{"formula": "FeB-type titanium monoboride", "case": "[100] axis strained uniaxially by +1.5%", "xc": "DFT-r2SCAN", "density of states within about 0.2 eV of the Fermi level [states/eV per atom]": 0.458, "energy relative to the unstrained cell [meV/atom]": 2.895, "uniaxial stress, positive in tension [GPa]": 5.886}
{"formula": "15R-zinc monosulfide", "case": "(0001)-plane biaxial strain: +3%", "xc": "Stillinger-Weber (force field)", "volume [Å³/atom]": 20.3, "observed": "unstrained ZnS (15-layer polytype, R3m): volume = 19.85 Å³/atom (diffraction)"}
{"formula": "cubic MnRhPdGa", "sg": "F4̄3m", "xc": "DFT-PBEsol", "remark": "without LO-TO splitting", "highest zone-center phonon [cm-1]": 236}
{"formula": "tetragonal AgCuBi", "sg": "I4/mmm", "xc": "PBEsol+D3(BJ)", "formation energy [eV/atom]": 0.09}
{"formula": "monoclinic Ti₃HfSSe₇", "sg": "Cm", "xc": "r2SCAN+rVV10", "volume [Å³/atom]": 22.5}
{"formula": "C5H4N2O3S2", "sg": "P-1", "case": "at 2 GPa", "xc": "rVV10", "volume [Å³/atom]": 10.1, "observed": "C5H4N2O3S2 (P-1) at ambient pressure: volume = 11.38 Å³/atom (293 K, diffraction)"}
{"formula": "ZrNi2Sb2", "sg": "I4/mmm", "xc": "LAK", "computed band gap [eV]": 0.00}
{"formula": "orthorhombic La₂HfSn₂", "sg": "Immm", "xc": "SevenNet-l3i5 (machine-learned potential)", "lowest optical phonon at the zone centre (negative if imaginary) [cm⁻¹]": 43.59}
{"formula": "orthorhombic molybdenum hemicarbide", "case": "(100)-plane biaxial strain: +0.5%", "xc": "HISS", "density of states within about 0.4 eV of the Fermi level [states/eV per atom]": 0.394, "energy relative to the unstrained cell [meV/atom]": 1.009, "mean in-plane stress, positive in tension [GPa]": 2.703}
{"formula": "Mn12Si5", "sg": "R32", "xc": "PET-OMat-S (machine-learned potential)", "formation energy [eV/atom]": -0.30}
{"formula": "tetragonal Ba₂Mo₂NO₅", "sg": "P4/mmm", "xc": "MACE-MPA-0 (machine-learned potential)", "elastic constant C44 [GPa]": 61.07, "Poisson's ratio (Hill average)": 0.308, "longitudinal speed of sound in a polycrystal [km/s]": 5.564, "transverse speed of sound in a polycrystal [km/s]": 2.930, "elastic Debye temperature [K]": 402.8}
{"formula": "monoclinic Ag₄Au₄Al", "sg": "Cm", "case": "(001)-plane biaxial strain: -2%", "xc": "DFT-PBEsol", "density of states within about 0.2 eV of the Fermi level [states/eV per atom]": 0.291, "energy relative to the unstrained cell [meV/atom]": 4.449, "mean in-plane stress, positive in tension [GPa]": -2.178}